First-principles data

DFT-PBE gives ZnCdSSe in P3m1 (ε_biax = -3% in the (0001) plane, all other strains zero) a harmonic mean of the directional hole effective masses of 0.345 m0. SevenNet-l3i5 (machine-learned potential) gives ZnTe in P63mc a min. optical phonon freq. at Γ (imag. as negative) of 31.98 cm⁻¹. DFT-PBEsol predicts that cubic Ag2O in Pn-3m has a min. optical phonon freq. at Γ (imag. as negative) of 43.79 cm⁻¹. HSEsol predicts that the neodymium zinc vanadium oxide Nd2ZnVO6 in P4/mmm has a magnetization M of 0.70 μB per atom. PBE+D3(BJ) gives the cadmium chloride CdCl2 in R-3m (biaxially strained by +2% in the (0001) plane) an average volume per atom of 25.7 Å^3/atom. Experimentally, unstrained CdCl2 (R-3m) has a volume of 24.94 Å³/atom (diffraction). MACE-MPA-0 (machine-learned potential) predicts that Heusler AlCo2V (remark: without LO-TO splitting) has a top zone-centre optical mode of 332 cm⁻¹. DFT-PBE gives Cs2SnBr3I3 in Fmm2 (-2.4% biaxial strain in the (100) plane) an average volume per atom of 43.4 Å^3/atom. DFT-PBEsol predicts that the lithium lead phosphide LiPbP in P42/mmc has a density of states within about 0.2 eV of the Fermi energy of 0.201 states/eV per atom, a shear modulus (VRH average) of 8.54 GPa, a VRH-averaged elastic modulus E of 23.88 GPa, a C11 of 70.05 GPa, a C12 of 26.06 GPa and a C13 of 28.69 GPa. rVV10 gives the tin cadmium oxide Sn5Cd3O8 in Cm a lattice parameter a of 23.51 Å, a lattice parameter b of 4.005 Å, a unit-cell parameter c of 6.273 Å, a density of 5.974 g/cm3, a ⟨dNN⟩ of 2.152 Å and a cell angle beta (conventional cell) of 94.80 degrees. PET-OMat-S (machine-learned potential) predicts that intermetallic VW3 in Cmmm has a K0 of 265 GPa. DFT-PBEsol predicts that Ti2MoPtSi4 in Pm (at 4 GPa) has a longest center-to-vertex distance in the Si coordination polyhedron of 2.800 Å and a relative volume change of -2.363 %. PBE+rVV10L predicts that stannite-type GaZn2CuS4 has a harmonic mean of the directional hole effective masses of 0.426 m0. DFT-r2SCAN predicts that Mg3Al2N4 in C2/c (-1.2% uniaxial strain along [100]) has a longest center-to-vertex distance in the Mg coordination polyhedron of 2.689 Å. DFT-PBEsol predicts that HfSi4C5 in I-4m2 has a min. optical phonon freq. at Γ (imag. as negative) of 94.89 cm⁻¹. PET-OMat-S+D3(BJ) (machine-learned potential) predicts that BaNCSCl in P21/m (-1.5% uniaxial strain along [010]) has an average volume per atom of 23.1 Å^3/atom. In the lab, unstrained BaNCSCl (P21/m) shows a volume of 23.32 Å³/atom (diffraction). DFT-PBE gives Ag3FBr2 in P-3m1 a density of 6.577 g/cm3, a ⟨dNN⟩ of 2.730 Å, a lattice parameter a of 4.070 Å, a unit-cell parameter c of 8.843 Å and a mean F-site bond distance (CN = 6) of 2.568 Å. PBE+D3(BJ) predicts that ordered W0.25Mo0.75S2 in Imm2 (biaxially strained by -1.5% in the (010) plane) (remark: doubtful) has a CBM effective mass of 0.51 m0. DFT-PBE predicts that BaCu2PBr in I4mm (+1% biaxial strain in the (001) plane) has a lattice strain Δd/d0 of the (001) planes of -0.232 %. r2SCAN+rVV10 predicts that the cadmium tin oxide CdSnO2 in P4mm (at 1 GPa) has an average volume per atom of 16.2 Å^3/atom. DFT-r2SCAN predicts that FeSr2P2O8 in C2/m has a magnetization M of 0.00 μB per atom. PET-OMat-S (machine-learned potential) gives SrCeAlO4 in I4mm an average volume per atom of 12.7 Å^3/atom. SevenNet-0 (machine-learned potential) predicts that the palladium nickel germanide PdNiGe2 in Pmn21 has an enthalpy of formation of -0.35 eV per atom. RPBE predicts that an isolated sheet of calcium bromide CaBr2 (lattice parameters set to PbBr2 values) has an ionization potential (IP) of 7.36 eV. DFT-PBEsol predicts that TiTaNbN3 in Pmm2 (+2% uniaxial strain along [001], other dimensions held) has a density of states within about 0.4 eV of the Fermi energy of 0.438 states/eV per atom, a strain energy per atom of 6.650 meV/atom and a tension-positive uniaxial stress of 10.68 GPa. DFT-PBEsol gives Sr6SiGeO2 in Imm2 a lattice parameter a of 7.059 Å, a lattice parameter b of 10.00 Å, a unit-cell parameter c of 7.099 Å, a density of 4.363 g/cm3 and a ⟨dNN⟩ of 2.650 Å. DFT-PBEsol gives Ti5CN4 in C2/m a lattice parameter a of 9.909 Å, a lattice parameter b of 2.986 Å, a unit-cell parameter c of 7.318 Å, a density of 5.419 g/cm3, a ⟨dNN⟩ of 2.097 Å and a cell angle beta (conventional cell) of 119.5 degrees. DFT-PBE gives the magnesium cadmium oxide MgCd2O3 in Cmc21 (lattice parameters set to MgZn2O3 values) a computed band gap Eg of 0.43 eV. LDA (VWN) gives an isolated sheet of aluminum antimonide AlSb a density of states within about 0.2 eV of the Fermi energy of 0.474 states/eV per atom. Stillinger-Weber (force field) predicts that Cd3HgS3Te in Cm has a min. optical phonon freq. at Γ (imag. as negative) of 59.84 cm⁻¹. DFT-PBEsol gives intermetallic ScVZn2 in P4/mmm a density of states within about 0.2 eV of the Fermi energy of 0.859 states/eV per atom, an average band velocity magnitude at EF of 2.039 10⁵ m/s, a DOS spin polarization near EF of -15.37 % and a maximum site-projected spin moment of 1.348 Bohr magnetons. DFT-PBE gives the tin silicide SnSi5 in P3m1 (biaxially strained by -0.5% in the (0001) plane) an average volume per atom of 22.6 Å^3/atom. PBEsol+D3(BJ) predicts that the magnesium cadmium mercury selenide MgCdHgSe3 in P3m1 (biaxially strained by -1.6% in the (11-20) plane) has a CBM effective mass of 0.05 m0.